DFT results

MS2 predicts that Cd2STe (P3m1) has an average volume per atom of 29.5 Å³ per atom.
MACE-MPA-0 (machine-learned potential) predicts that CoCu (P-3m1) has an average volume per atom of 11.4 Å³ per atom.
SevenNet-l3i5 (machine-learned potential) gives Mg2NbO6Sc (P4/mmm) a lowest optical-branch frequency at the BZ center (negative for an imaginary mode) of -246.4 cm⁻¹.
DFT-PBE gives TiNbSi4 (Amm2) a density of states N(E) averaged over approximately EF ± 0.2 eV of 0.403 states/eV per atom.
PBE+D3(BJ) predicts that Mo2S3Te (P-6m2) (+2% biaxial strain parallel to (0001)) has a length of lattice vector a of 3.292 angstrom, a c-axis length of 24.80 angstrom, a ρ_calc of 5.932 g/cm3, an average nearest-neighbour interatomic distance of 2.497 angstrom, a distance from sulfur to the closest atom in its first coordination shell of 2.433 angstrom and a largest S–ligand distance in the first coordination shell of 2.435 angstrom.
DFT (LDA) predicts that GaO10Sb4V (Cm) (-0.8% biaxial strain parallel to (001)) has a calculated bandgap of 2.06 eV.
DFT-r2SCAN gives Cr2In (I4/mmm) (applied [100]–[001] shear of +3.6%) a calculated bandgap of 0.00 eV.
When unstrained BaMnSb2 (I4/mmm) is measured, the volume is 31.22 Å³/atom (diffraction). PET-OMat-S (machine-learned potential) predicts that BaMnSb2 (I4/mmm) (+0.5% biaxial strain parallel to (001)) has an average volume per atom of 30.7 Å³ per atom.
GFN1-xTB (tight binding) predicts that zinc-blende GeSi has a calculated direct gap Eg,dir of 1.856 eV.
DFT-PBEsol predicts that 18H-silicon carbide (+2% biaxial strain parallel to (11-20)) has a ΔE vs. the undeformed cell of 13.72 meV per atom and a mean biaxial stress (tension positive) of 10.40 GPa.
DFT-PBE predicts that Hf2Si2PI (P4mm) has a VRH shear modulus G of 44.82 GPa, a Young's modulus (Voigt–Reuss–Hill average) of 105.3 GPa, a second-order elastic constant C11 of 198.6 GPa, a second-order elastic constant C12 of 46.12 GPa, a second-order elastic constant C13 of 28.00 GPa and a second-order elastic constant C33 of 37.71 GPa.
vdW-DF-cx predicts that BiSbTe (P3m1) has a calculated bandgap of 0.00 eV.
mBJ predicts that AlGaS3 (R3c) has a hole effective mass mh* harmonically averaged over directions of 0.749 m₀.
DFT (LDA) predicts that BeBrCl (Pbam) has a calculated bandgap of 5.08 eV.
HSE03 predicts that As2Se5 (Fdd2) (on the lattice of P2Se5) has a calculated bandgap of 0.88 eV.
DFT-PBEsol predicts that HfO6SnSr2 (P4/mmm) has a formation enthalpy of -2.90 eV atom⁻¹.
PET-OMat-S (machine-learned potential) predicts that Co3Fe3Mn2 (Pmm2) has an average volume per atom of 10.3 Å³ per atom.
DFT-PBEsol gives Al2Nb3Ta3 (R32) (cell parameters taken from Nb3Mo3Al2) an average nearest-neighbour interatomic distance of 2.587 angstrom and a mean distance between the tantalum site and the 14 closest atoms of 2.921 angstrom.
MACE-MPA-0+D3(BJ) (machine-learned potential) predicts that CsLuO8S2 (C2/m) (+0.5% biaxial strain parallel to (100)) has an average volume per atom of 18.2 Å³ per atom.
DFT-PBEsol predicts that Al4PSb2As (Pmm2) (at 4 GPa) has an average volume per atom of 23.9 Å³ per atom.
DFT-PBE gives BaSrZn2Ge2 (P-6m2) an average volume per atom of 26.8 Å³ per atom.
As measured, unstrained Al2O3 (θ, C2/m) has a band gap of 7.4 eV. DFT-r2SCAN predicts that theta-Al2O3 (C2/m) (-1% biaxial strain in the (001) plane) has a calculated bandgap of 5.58 eV.
In experiments on unstrained Ge2Sb2Te5 (trigonal, P-3m1), the density is 6.441 g/cm³ (X-ray density). DFT-PBEsol gives GST (Ge2Sb2Te5) (Cm) (-1% biaxial strain parallel to (001)) a length of lattice vector a of 13.22 angstrom, a lattice parameter b of 5.950 angstrom, a c-axis length of 9.383 angstrom, a ρ_calc of 6.433 g/cm3, an average nearest-neighbour interatomic distance of 2.847 angstrom and a distance from germanium to the closest atom in its first coordination shell of 2.744 angstrom.
PET-OMAD-S (machine-learned potential) predicts that Si2TaZr (Pmmm) has an average volume per atom of 16.4 Å³ per atom.